We ran DFT-PBE on Sn7Si5 (P3m1) and found that its density is 4.586 g/cm³, its mean distance to the nearest neighbour is 2.607 Å, its lattice constant a is 4.346 Å, its lattice constant c is 21.50 Å and its mean distance from the Sn site to its 4 nearest neighbours is 2.731 Å. When BST50 (BaSrTi2O6) (P4mm) (+3% biaxial (001) strain at constant perpendicular cell length) is calculated with CHGNet 0.3.0 (machine-learned potential), the energy relative to the unstrained cell is 24.64 meV/atom and the mean in-plane stress, positive in tension is 9.489 GPa. When Mg4Zn3O7 (R3m) is calculated with MACE-MPA-0 (machine-learned potential), the formation energy is -2.23 eV per atom. We ran PET-OMat-S (machine-learned potential) on stannite CuZn2GaS4 (under uniaxial strain of -0.75% in the [001] direction) and found that its energy relative to the unstrained cell is 0.198 meV/atom and its uniaxial stress, positive in tension is -0.438 GPa. When cubic perovskite lead metastannate (Pm-3m) is calculated with DFT-PBE (remark: without LO-TO splitting), the highest zone-center phonon frequency is 638 cm⁻¹. We ran WC on a two-dimensional crystal of germanium telluride (GeTe) (under an in-plane biaxial strain of +1%) and found that its electron affinity is 3.46 eV. When Co2Cu2Al (Imm2) is calculated with EAM (force field) (remark: doubtful: it relaxed to a cell whose proportions differ from the given one's by over 8%), the volume is 12.5 Å³ per atom. We ran DFT-PBEsol on Pb3H5Br (Cmc21) (under 4.5 GPa) and found that its theoretical band gap is 0.00 eV. When zinc-blende gallium arsenide (F-43m) (-2% (001) biaxial strain) is calculated with DFT-PBE, the lowest optical phonon at the zone centre (negative if imaginary) is 263.9 cm⁻¹. We ran GW (G0W0 from PBE) on Cs2LiAlH6 (Fm-3m) and found that its theoretical band gap is 4.10 eV. We ran DFT (LDA) on cubic lanthanum oxide and found that its hole mass (harmonic mean over directions) is 1.745 m_e. We ran DFT-PBEsol on TaNbSe5 (I4mm) (under 8 GPa) and found that its density is 6.508 g/cm³, its mean distance to the nearest neighbour is 2.451 Å, its shortest distance from Nb to its first shell of neighbours is 2.445 Å, its longest distance from Nb to its first shell of neighbours is 2.501 Å and its change in volume is -37.32 %. We ran DFT-PBEsol on hexagonal-diamond germanium (remark: without LO-TO splitting) and found that its highest zone-center phonon frequency is 289 cm⁻¹. When it is measured, the highest zone-centre phonon is 299 cm⁻¹ (4-layer polytype, powder, Raman). We ran DFT-PBEsol on gallium antimonide-I (under uniaxial strain of +1% in the [111] direction) and found that its volume is 28.8 Å³ per atom. We ran DFT-r2SCAN on lead zirconate (PbZrO3) (Pm-3m) (in the unit cell of PbTiO3) and found that its hole mass (harmonic mean over directions) is 0.406 m_e. When magnesium metasilicate (MgSiO3) (C2/m) is calculated with DFT-PBE, the shortest distance from O to its first shell of neighbours is 1.604 Å and the longest distance from O to its first shell of neighbours is 1.715 Å.